[DFT-LDA] InPtF6 [P-1], neutral Li at an interstitial site (Li_i), 32-atom cell, μ_i = μ_i(pure element) (remark: doubtful: it includes the strain energy of another functional's geometry): defect formation energy = -3.74 eV
[HSE06 hybrid DFT] Mg5Zn4 [I4/mmm], (100) surface, 8.7 Å film: theoretical energy band gap = 0.00 eV
[HSE06 hybrid DFT] andalusite (Al2SiO5), Ni-for-Al substitution (Ni_Al) (6-fold site), 1 out of 8: theoretical width of the largest electronic gap close to E_F = 2.966 eV, theoretical HOMO-LUMO energy gap ΔE_HL = 2.966 eV, cell spin magnetic moment = 1 μ_B, largest single-site spin moment (m_max) = 0.929 μ_B; vs experiment: undoped Al2SiO5 (andalusite, Pnnm): band gap = 9.2 eV (300 K, normal-incidence specular reflectance)
[HSE06 hybrid DFT] cupric oxide [P4_2/mmc]: mean atomic volume = 10.9 Å^3/atom; vs experiment: CuO (C2/c): volume = 10.13 Å³/atom (diffraction)
[DFT-LDA] Cu5Au4Pt [P4/mmm]: density of states N(E) averaged over approximately E_F ± 0.2 eV = 0.314 states/eV per atom
[DFT (PBEsol)] Zn7Rh [Fm-3m]: density of states N(E) averaged over approximately E_F ± 0.4 eV = 0.340 states/eV per atom
[HSE12s] PtRhW (110) [Imm2], t_film = 8.9 Å (remark: doubtful: it includes the strain energy of another functional's geometry): specific surface energy = 2.60 J/m^2
[HSE06 hybrid DFT] IrAu2Zn5 [C2/m], neutral Zn-on-Au antisite, 32-atom cell, from the pure elements (remark: doubtful: it includes the strain energy of another functional's geometry): defect formation energy = 0.15 eV
[DFT (PBEsol)] Cs2TaF2Br4 [C2/m]: Debye temperature from elastic constants = 109.2 K
[DFT (PBEsol)] CoFe2 (11-20) [P-3m1], t_film = 7.9 Å: net magnetic moment μ = 2.33 Bohr magnetons per atom
[r2SCAN meta-GGA] CuAg3O2 [R-3m]: a-axis lattice constant = 6.967 angstrom, c-axis length = 7.101 angstrom
[r2SCAN meta-GGA] AlRu2Nb [Fm-3m], Li-for-Nb substitution (Li_Nb), 12.5% Li substitution: a-axis lattice constant = 6.129 angstrom, mean dopant-site bond length (CN = 8) = 2.661 angstrom, lattice volume change on a per-atom basis = -1.221 %
[r2SCAN+D3(BJ)-ATM+SOC] HgPd (001) [P2_13], t_film = 10.4 Å: work function = 4.65 eV
[TM] NiRuY2 [P4/mmm]: density of states N(E) averaged over approximately E_F ± 0.4 eV = 0.482 states/eV per atom
[DFT-LDA] Mn2MgCl6 [C2/m], 2D sheet, thickness of 2 layers (remark: not the ground state): ionization energy = 6.69 eV
[r2SCAN meta-GGA] BaSrPdAl [R3m], Ni substituting for Al, 1 in 7: a-axis lattice constant = 4.428 angstrom, c-axis length = 25.68 angstrom, mean dopant-site bond length (CN = 3) = 2.593 angstrom, lattice volume change on a per-atom basis = -1.674 %